HSE06 gives the Sc-Ru-Ni-Sn compound ScRuNiSn [F-43m] a DOS within ~0.2 eV of EF of 0.614 states/eV per atom, a ⟨vF⟩ of 4.543 10⁵ m/s, a C11 of 134.9 GPa, a C12 of 177.1 GPa and a C44 of 87.72 GPa.

OFR2 predicts that the Ni-Au-Al compound Ni2AuAl [P4/mmm] (remark: doubtful: the average over energy may be far from the value at the Fermi level itself, and can even change the other way) has a DOS within ~0.2 eV of EF of 0.412 states/eV per atom and a ⟨vF⟩ of 2.384 10⁵ m/s.

vdW-DF3-opt2 gives beta-molybdenum monoboride a DOS within ~0.2 eV of EF of 0.453 states/eV per atom and a ⟨vF⟩ of 5.822 10⁵ m/s.

Experimentally, unstrained NiSi (Pnma) has a plasma energy of 3.8 eV (Drude fit to optical constants). PBEsol predicts that NiSi (nickel monosilicide) [Imma] (using the NiAl cell parameters) has a DOS within ~0.2 eV of EF of 0.595 states/eV per atom, a ⟨vF⟩ of 4.245 10⁵ m/s, an unscreened plasma energy averaged over polarisation directions of 5.807 eV and a direction-averaged ρλ of 8.195 10⁻¹⁶ Ω m².